Computed values

Q: What does HSE give for RbNaCdSe₂ (I-4m2)?
A: The computed smallest direct gap is 2.047 eV.

Task: estimate the DD-r2SCANH result for ordered Ge₀.₂₅Si₀.₇₅O₂ (Cmmm).
Answer: computed smallest direct gap 7.686 eV

Q: What does HSE06+D3(BJ) give for ordered W₀.₂₅Mo₀.₇₅S₀.₂₅Se₁.₇₅ (P3m1) (at a pressure of 6 GPa)?
A: The computed smallest direct gap is 1.612 eV.

Q: What does GGA-PBEsol give for PbN₃Cl (P2₁/m) (+2.4% strain along the [001] axis, no transverse cell relaxation)?
A: The computed smallest direct gap is 2.795 eV.

Q: What does EV93 give for InBN2 (P-4m2) (-1.5% biaxial strain in the (110) plane)?
A: The computed smallest direct gap is 1.006 eV.

Q: What does DSH give for zincblende beryllium sulphide (F-43m) (+2% (110) biaxial strain, out-of-plane dimension fixed)?
A: The computed smallest direct gap is 7.006 eV.

Task: estimate the HSE result for hexagonal BaBr2 (P-62m) (-1.5% uniaxial strain along [1-100]).
Answer: computed smallest direct gap 5.016 eV

Task: estimate the HISS+SOC result for NaLiSn2Cl6 (R3).
Answer: computed smallest direct gap 5.006 eV, shear modulus (Hill average) 4.53 GPa, Young's modulus (Hill average) 11.72 GPa, elastic constant C11 19.43 GPa, elastic constant C12 11.06 GPa and elastic constant C13 4.30 GPa

Q: What does HSE give for Cd8SSe7 (P3m1)?
A: The computed smallest direct gap is 1.587 eV.

Task: estimate the HSE result for Bi₄O₇ (P-1) (under biaxial strain of -1% in the (001) plane).
Answer: computed smallest direct gap 2.324 eV
Experimentally, unstrained Bi4O7 (P-1) has a band gap of 1.82 eV (powder, UV-vis diffuse reflectance).

Task: estimate the GGA-PBEsol result for GaBAsSb (Cc).
Answer: computed smallest direct gap 0.278 eV

Q: What does HSE give for hafnium disulphide (Pca2₁)?
A: The computed smallest direct gap is 2.336 eV.